{"compound": "ordered NaTa0.5Nb0.5O3", "space_group": "R3, rhombohedral", "system": "-1% isotropic strain within the (0001) plane", "method": "PBE", "remark": "doubtful", "orientationally averaged effective hole mass (harmonic average) [m0]": 3.583}
{"compound": "ReNbTe4", "space_group": "P3m1, trigonal", "system": "at 3 gigapascals", "method": "RPBE", "electronic DOS in a window of about ±0.2 eV centered on the Fermi energy [states/eV per atom]": 0.690}
{"compound": "Al2Co", "space_group": "P4/mmm", "method": "optB86b-vdW", "electronic DOS in a window of about ±0.4 eV centered on the Fermi energy [states/eV per atom]": 0.454, "max. Γ phonon freq. (computed cell) [1/cm]": 412.8}
{"compound": "manganese monoselenide", "space_group": "R-3m, rhombohedral", "method": "PBEsol", "average volume per atom [Å³ per atom]": 19, "experiment": "MnSe (P63mc): volume = 24.70 Å³/atom (diffraction)"}
{"compound": "β-PtAl", "method": "MEAM (force field)", "average volume per atom [Å³ per atom]": 14}
{"compound": "alpha-plumbous oxide", "method": "vdW-DF-C09", "average volume per atom [Å³ per atom]": 20, "experiment": "volume = 19.67 Å³/atom (182 K, diffraction)"}
{"compound": "ordered InP0.2As0.8", "space_group": "I-4m2, tetragonal", "system": "+4.5% isotropic strain within the (001) plane", "method": "optB86b-vdW", "average volume per atom [Å³ per atom]": 29}
{"compound": "Ba2HfPbO6", "space_group": "P4/mmm", "system": "+1.2% uniaxial strain along [001]", "method": "r²SCAN", "strain energy per atom [meV atom⁻¹]": 1.583, "σ_uniaxial (tensile > 0) [GPa]": 2.750}
{"compound": "SnPbSTe", "space_group": "R3m, rhombohedral", "method": "r²SCAN", "average volume per atom [Å³ per atom]": 29}
{"compound": "In2PAs", "space_group": "P-4m2", "system": "at 4 GPa", "method": "HSE06", "computed E_g^dir [eV]": 0.825}
{"compound": "Ba3Ti2ZrO9", "space_group": "Cmmm, orthorhombic", "system": "-2.4% isotropic strain within the (001) plane", "method": "optB88-vdW", "computed band gap [eV]": 2.1}
{"compound": "ordered Hf0.25Ti0.25Zr0.5O2", "space_group": "I-42m, tetragonal", "method": "PBE", "lowest zone-center optical phonon frequency (negative if imaginary) [1/cm]": 99.21, "mean high-frequency relative permittivity": 5.587, "polarization-averaged long-wavelength refractive index": 2.364, "optical birefringence (extraordinary minus ordinary)": -0.166}
{"compound": "Al2O3", "space_group": "R3m", "system": "-0.75% biaxial strain in the (0001) plane", "method": "rigid-ion Morse (force field)", "lowest zone-center optical phonon frequency (negative if imaginary) [1/cm]": 181.6}
{"compound": "fluorite-type SrCl2", "space_group": "Fm-3m", "system": "+2% biaxial strain in the (001) plane", "method": "PBE", "lowest zone-center optical phonon frequency (negative if imaginary) [1/cm]": 114.4, "mean high-frequency relative permittivity": 2.838, "polarization-averaged long-wavelength refractive index": 1.685, "optical birefringence (extraordinary minus ordinary)": -0.005, "experiment": "unstrained SrCl2 (Fm-3m): electronic permittivity = 2.86 (Lorentz-oscillator analysis of infrared reflectivity), refractive index = 1.65 (at 589 nm)"}
{"compound": "wurtzite AlN", "space_group": "P63mc", "method": "PBEsol", "G_VRH [GPa]": 119.8, "Hill-averaged Young's modulus [GPa]": 300.2, "stiffness matrix element C11 [GPa]": 381.4, "stiffness matrix element C12 [GPa]": 137.7, "stiffness matrix element C13 [GPa]": 107.4, "experiment": "shear modulus = 130 GPa (polycrystal, ultrasonic), Young's modulus = 310 GPa (ceramic, 99.8% pure), C11 = 410 GPa, C12 = 149 GPa (wurtzite, 298 K), C13 = 99 GPa (wurtzite, 298 K)"}
{"compound": "Mg2AgCd", "space_group": "Fm-3m, cubic", "system": "at 4 gigapascals", "method": "PET-MAD-S 1.6 (machine-learned potential)", "lowest zone-center optical phonon frequency (negative if imaginary) [1/cm]": 95.70}
{"compound": "Na6AsBi", "space_group": "P-6m2", "method": "PW91", "average volume per atom [Å³ per atom]": 29}
{"compound": "Si3Ge2Sn", "space_group": "P3m1", "system": "+1% biaxial strain in the (0001) plane", "method": "r²SCAN", "computed band gap [eV]": 0.3}
{"compound": "ordered Mg1.5Zn1.5WN4", "space_group": "Pm, monoclinic", "system": "-1.5% isotropic strain within the (001) plane", "method": "PBEsol", "computed band gap [eV]": 3.0}
{"compound": "titanium monoaluminide", "space_group": "P4/nmm, tetragonal", "system": "uniaxially strained by +3% along [110]", "method": "LDA", "computed band gap [eV]": 0.0, "experiment": "unstrained TiAl (phase not stated): band gap = 0 eV (metallic, no gap)"}
{"compound": "BiSbSe3", "system": "sheet", "method": "PET-MAD-S 1.6 (machine-learned potential)", "average in-plane Young's modulus Y_2D [N/m]": 53.32}
{"compound": "trigonal lithium metaniobate", "method": "PBE", "mean high-frequency relative permittivity": 5.270, "polarization-averaged long-wavelength refractive index": 2.296, "optical birefringence (extraordinary minus ordinary)": -0.063, "experiment": "electronic permittivity = 4.5 (single crystal, at 1060 nm, square of refractive index at 1.06 um), refractive index = 2.21 (at 1550 nm), size of the birefringence = 0.0919 (single crystal, at 600 nm)"}
{"compound": "ordered FeCo2In0.5Al0.5", "space_group": "R-3m, rhombohedral", "system": "+2.4% isotropic strain within the (0001) plane", "method": "r²SCAN+rVV10", "computed band gap [eV]": 0.0}
{"compound": "zinc-blende gallium mononitride", "space_group": "F-43m, cubic", "method": "HSE06", "computed E_g^dir [eV]": 2.849, "experiment": "band gap = 3.3 eV (zincblende, 0 K)"}